Simulation summary

At the HSE level, Na₇(HPO₄)₂(PO₄) [Pc, monoclinic] shows a calculated energy gap of 5.63 eV.
According to HSE06+D3, HgIn₂Se₄ [P2₁/m, monoclinic] has a calculated energy gap of 0.91 eV. As measured, HgIn2Se4 (I-4) has a band gap of 1.45 eV.
According to HSE, MgGeI₄ [P2₁/m, monoclinic] has a calculated energy gap of 3.14 eV.
According to HSE, BiSI [P4/mmm, tetragonal] has a calculated energy gap of 0.48 eV. In experiments on BiSI (Pnma), the band gap is 1.63 eV (band-edge photoluminescence peak at room temperature).
According to HSE, LiAgZnS₂ [P2/m, monoclinic] has a calculated energy gap of 2.23 eV.
At the GW (G₀W₀@r2SCAN) level, RbSeO₂F [Ama2, orthorhombic] shows a calculated energy gap of 6.98 eV.
At the HSE level, K2NiF4-type Rb₂ZnF₄ shows a calculated energy gap of 6.84 eV.
According to DD-r2SCANH with spin-orbit coupling, IrSbS [Pmn2₁, orthorhombic] has a calculated energy gap of 1.12 eV.
At the HSE level, PbS [P6₃/mmc, hexagonal] shows a calculated energy gap of 0.30 eV. As measured, PbS (Fm-3m) has a band gap of 0.41 eV (bulk).
According to G0W0 with spin-orbit coupling, Na₃LuSb₂F₁₂ [P3, trigonal] has a calculated energy gap of 7.64 eV.
At the HSE level, NbTe4Br [C2/c] shows a calculated energy gap of 0.70 eV.
According to vdW-DF3-opt2, CdHSI [Pmn2₁, orthorhombic] has a calculated energy gap of 1.23 eV.
At the DD-r2SCANH with spin-orbit coupling level, Ca₂BeI₆ [Cm, monoclinic] shows a calculated energy gap of 4.63 eV.
At the HSE level, KBiF₆ [R3̄, rhombohedral] shows a calculated energy gap of 5.56 eV.
According to r²SCAN, CaAu2 [Imma] has a calculated energy gap of 0.00 eV.
At the r²SCAN level, BaRh₃Zn₂ [P6/mmm, hexagonal] shows a calculated energy gap of 0.00 eV.
According to HSE, Sr2SnSiO6 [Fm-3m] has a calculated energy gap of 3.77 eV.
According to HSE, Lu₂HgO₂Br₄ [C2/m, monoclinic] has a calculated energy gap of 3.60 eV.
According to HSE, Cs4ZrTe3Se [R3c] has a calculated energy gap of 3.20 eV.
According to r2SCAN+rVV10, CsBi2ClF6 [Pnnm] has a calculated energy gap of 4.87 eV.
At the DD-r2SCANH with spin-orbit coupling level, ordered Sr₀.₅Ca₀.₅SiP₂ [I4̄, tetragonal] shows a calculated energy gap of 2.17 eV.
At the HSE level, Y₂CI₂ [P3̄m1, trigonal] shows a calculated energy gap of 1.15 eV.
At the r²SCAN level, NdAu₂Si₂ [I4/mmm, tetragonal] (remark: 4f levels left out) shows a calculated energy gap of 0.00 eV.
According to HSE, As₂O₃ [Cc, monoclinic] has a calculated energy gap of 5.08 eV. In the lab, As2O3 (phase not stated) shows a band gap of 4.0 eV.
At the HSE level, LiBH₄ [P4₂/nmc, tetragonal] shows a calculated energy gap of 7.09 eV.
According to HSE, Zn(HCO₂)(OH) [Cc, monoclinic] has a calculated energy gap of 6.50 eV.
According to an optimally tuned hybrid with spin-orbit coupling, Rb2PdSe2 [Immm] has a calculated energy gap of 2.27 eV.
At the HSE level, Cs₃AsO₄ [Pnma, orthorhombic] shows a calculated energy gap of 5.28 eV.
According to HSE, H₂Si₂O₃ [P6mm, hexagonal] has a calculated energy gap of 8.06 eV.
According to HSE, rhombohedral In₂O₃ has a calculated energy gap of 2.74 eV. In experiments on it, the optical gap is 3.7 eV (corundum (α)).
According to DD-r2SCANH with spin-orbit coupling, vacancy-ordered double perovskite Cs₂HfCl₆ has a calculated energy gap of 7.49 eV. In the lab, it shows an optical gap of 5.6 eV (powder, photoluminescence excitation maximum of the intrinsic 375 nm emission).
At the r²SCAN level, CuCl [P4₂/ncm, tetragonal] shows a calculated energy gap of 2.58 eV. In the lab, CuCl (F-43m) shows a band gap of 3.4 eV.